| Formula | Symmetry | Case | expt. | Method | Result |
|---|---|---|---|---|---|
| rock-salt manganous oxide | - | - | volume = 10.98 Å³/atom (diffraction) | PBEsol, at 300 K with vibrations, on the crystal relaxed again in that | volume 10.5 Å³ per atom |
| Lu5In3 | P63/mcm | - | - | revPBE | a 8.948 angstrom; lattice constant c 6.458 angstrom |
| rock-salt SmTe | Fm-3m | 4f electrons in the valence | bulk modulus = 40 GPa | DFT-PBEsol | bulk modulus B 42 GPa |
| C15 ZrFe$_2$ | - | - | ordered moment = 0.32 μB (for Zr, opposite to the moments of iron, at 4.2 K, by polarised neutron diffraction, on a single crystal), ordered moment = 2.11 μB (single crystal, for Fe, 4.2 K, polarized and unpolarized neutron diffraction) | vdW-DF2 | local spin moment on Zr 0.43 μ_B; local spin moment on Fe 1.91 μ_B |
| hexagonal perovskite Ba$_5$Ta$_4$O$_{15}$ | - | - | band gap = 3.98 eV (powder, UV-vis diffuse reflectance) | r2SCANh | calculated band gap 4.45 eV |
| spinel cadmium selenochromite | - | - | saturation moment per atom = 0.854 μB (spinel) | revPBE | magnetic moment per atom 0.86 μB per atom |
| B2 ScIr | - | - | formation enthalpy = -179.4 kJ/mol (powder, direct synthesis calorimetry) | DFT-r2SCAN | E$_{form}$ -1.12 eV/atom |
| Pb4(BO3)2(SO4) | P21/c | - | band gap = 4.03 eV (monoclinic) | r2SCAN, corrected for spin-orbit coupling | calculated minimum direct band gap 3.36 eV |
| double perovskite lanthanum magnesium titanate | - | - | - | r2SCAN0 | calculated minimum direct band gap 6.12 eV |
| rutile-type osmium(IV) oxide | - | - | - | r2SCAN+rVV10 | local spin moment on Os 0.00 μ_B |
| rock-salt lanthanum monoantimonide | - | - | a = 6.488 Å (NaCl type) | r2SCAN+rVV10 | a 6.532 angstrom |
| awaruite (FeNi$_3$) | - | - | saturation moment per atom = 1.2 μB (Cu3Au type, ordered, approximate) | BEEF-vdW | magnetic moment per atom 1.23 μB per atom |
| cotunnite (PbCl2) | Pnma | - | formation enthalpy = -359 kJ/mol (orthorhombic) | SCAN | E$_{form}$ -1.33 eV/atom |
| CsCl-type caesium auride | - | - | volume = 38.60 Å³/atom (293 K, diffraction) | vdW-DF-cx | volume 36.6 Å³ per atom |
| orthorhombic HoAu$_3$ | Pmmn, #59 | - | volume = 19.13 Å³/atom (diffraction) | r2SCAN0 | volume 19.4 Å³ per atom |
| Mn4Nb2O9 | P-3c1 | - | volume = 10.96 Å³/atom (diffraction) | DFT-HSE06 | volume 11.6 Å³ per atom |